First-principles data

Within DFT-r2SCAN, CuAl2O4 (copper aluminate) in Fd-3m, cubic (remark: the magnetic order is undecided) is found to have a max. atomic moment of 0.69 μ_B, a magnetization of 0.00 T and a spin polarization ratio at the Fermi energy (absolute value) of 0.0 %.

Gd2TeS2 in P-3m1 was studied in r²SCAN+D3, where its max. atomic moment equals 6.97 μ_B, its magnetization equals 0.00 T and its energy of the lowest non-ferromagnetic order relative to the ferromagnetic state equals -3 meV per magnetic atom.

Within r²SCAN+U, Ca2Fe2O5 in Pnma is found to have a max. atomic moment of 3.89 μ_B, a magnetization of 0.00 T and an energy of the lowest non-ferromagnetic order relative to the ferromagnetic state of -234 meV per magnetic atom. Experiment gives Ca2Fe2O5 (Pnma) an ordered moment of 4.5 μB (for Fe, 4.2 K).

Within DFT-r2SCAN, Na2CrCl4 in P21/c is found to have a max. atomic moment of 3.43 μ_B, a magnetization of 0.00 T and an energy of the lowest non-ferromagnetic order relative to the ferromagnetic state of -3 meV per magnetic atom.

BeCoSiO4 in I212121, orthorhombic was studied in r²SCAN+U, where its max. atomic moment equals 2.52 μ_B, its magnetization equals 0.00 T and its energy of the lowest non-ferromagnetic order relative to the ferromagnetic state equals -1 meV per magnetic atom.

Within DFT-r2SCAN, SrMnP2 in Cccm, orthorhombic is found to have a max. atomic moment of 3.50 μ_B, a magnetization of 0.00 T, a spin polarization ratio at the Fermi energy (absolute value) of 0.0 % and an energy of the lowest non-ferromagnetic order relative to the ferromagnetic state of -175.5 meV per magnetic atom.

LiMnO(AsO4) in P-1, triclinic was studied in r²SCAN+U+rVV10, where its max. atomic moment equals 2.46 μ_B, its magnetization equals 0.00 T and its energy of the lowest non-ferromagnetic order relative to the ferromagnetic state equals -18 meV per magnetic atom.

Within r²SCAN+U, Ca7Fe2O10 in R-3m, rhombohedral is found to have a max. atomic moment of 3.70 μ_B, a magnetization of 0.00 T and an energy of the lowest non-ferromagnetic order relative to the ferromagnetic state of -121 meV per magnetic atom.

CeMo2O7 in I4/mmm, tetragonal was studied in r²SCAN+U, where its max. atomic moment equals 0.89 μ_B, its magnetization equals 0.00 T and its spin polarization ratio at the Fermi energy (absolute value) equals 0.0 %.

Cs5GdO4 in Cm, monoclinic was studied in DFT-PBE, where its max. atomic moment equals 6.73 μ_B, its magnetization equals 0.27 T and its energy of the lowest non-ferromagnetic order relative to the ferromagnetic state equals 0.0 meV per magnetic atom.

Within r²SCAN+D4, Nb2AsTe2 in P-3m1, trigonal is found to have a max. atomic moment of 0.10 μ_B, a magnetization of 0.04 T, a spin polarization ratio at the Fermi energy (absolute value) of 50 % and an energy of the lowest non-ferromagnetic order relative to the ferromagnetic state of 3 meV per magnetic atom.

Pr4Co2O9 in P2, monoclinic was studied in r²SCAN+U (remark: 4f moments left out), where its max. atomic moment equals 2.94 μ_B.

Within DFT-r2SCAN, FeS (iron(II) sulfide) in I-4m2, tetragonal is found to have a max. atomic moment of 3.12 μ_B, a magnetization of 0.00 T and an energy of the lowest non-ferromagnetic order relative to the ferromagnetic state of -263.3 meV per magnetic atom. Measurements on FeS (P-62c) find an ordered moment of 3.21 μB (for Fe).

MgVCl4 in P2/m, monoclinic was studied in r²SCAN+U, where its max. atomic moment equals 2.41 μ_B, its magnetization equals 0.00 T and its energy of the lowest non-ferromagnetic order relative to the ferromagnetic state equals -114 meV per magnetic atom.

Within DFT-r2SCAN, LiRuGe in P4/nmm, tetragonal (remark: the magnetic order is undecided) is found to have a max. atomic moment of 0.86 μ_B, a magnetization of 0.19 T, a spin polarization ratio at the Fermi energy (absolute value) of 36 % and an energy of the lowest non-ferromagnetic order relative to the ferromagnetic state of 0.0 meV per magnetic atom.

Within DFT-r2SCAN, Co3Pt4Ga in P4/mmm, tetragonal is found to have a max. atomic moment of 2.21 μ_B, a magnetization of 0.00 T, a spin polarization ratio at the Fermi energy (absolute value) of 0.0 % and an energy of the lowest non-ferromagnetic order relative to the ferromagnetic state of -6 meV per magnetic atom.

Within DFT-r2SCAN, K2MnO2 in C2221, orthorhombic is found to have a max. atomic moment of 3.17 μ_B, a magnetization of 0.00 T and an energy of the lowest non-ferromagnetic order relative to the ferromagnetic state of -164 meV per magnetic atom.

Pb2CuO2Br2 in P21/m was studied in r²SCAN+rVV10, where its max. atomic moment equals 0.53 μ_B, its magnetization equals 0.00 T and its energy of the lowest non-ferromagnetic order relative to the ferromagnetic state equals -121 meV per magnetic atom.

Within r²SCAN+U, Sr3Fe3W2O12 in C2, monoclinic is found to have a max. atomic moment of 3.45 μ_B, a magnetization of 0.00 T and an energy of the lowest non-ferromagnetic order relative to the ferromagnetic state of -4 meV per magnetic atom.

Within DFT-r2SCAN, ZrMn2Pt3Sb3 in C222, orthorhombic is found to have a max. atomic moment of 4.28 μ_B, a magnetization of 0.56 T, a spin polarization ratio at the Fermi energy (absolute value) of 100 % and an energy of the lowest non-ferromagnetic order relative to the ferromagnetic state of 28.6 meV per magnetic atom.

Within DFT-r2SCAN, 1T-chromium ditelluride (remark: the magnetic order is undecided) is found to have a max. atomic moment of 2.99 μ_B, a magnetization of 0.37 T, a spin polarization ratio at the Fermi energy (absolute value) of 28 % and an energy of the lowest non-ferromagnetic order relative to the ferromagnetic state of 2 meV per magnetic atom. Experimentally, CrTe2 (P-3m1) has a saturation moment per atom of 0.7 μB (magnetisation).

Within DFT-r2SCAN, KMnGa2As in P4/nmm, tetragonal is found to have a max. atomic moment of 4.10 μ_B, a magnetization of 0.00 T, a spin polarization ratio at the Fermi energy (absolute value) of 0.0 % and an energy of the lowest non-ferromagnetic order relative to the ferromagnetic state of -321 meV per magnetic atom.

K3FeO3 in C2/m, monoclinic was studied in DFT-r2SCAN, where its max. atomic moment equals 3.51 μ_B, its magnetization equals 0.00 T and its energy of the lowest non-ferromagnetic order relative to the ferromagnetic state equals -93 meV per magnetic atom.

Within r²SCAN+U, FeGaN2F6 in Ima2 is found to have a max. atomic moment of 4.10 μ_B, a magnetization of 0.00 T and an energy of the lowest non-ferromagnetic order relative to the ferromagnetic state of -44 meV per magnetic atom.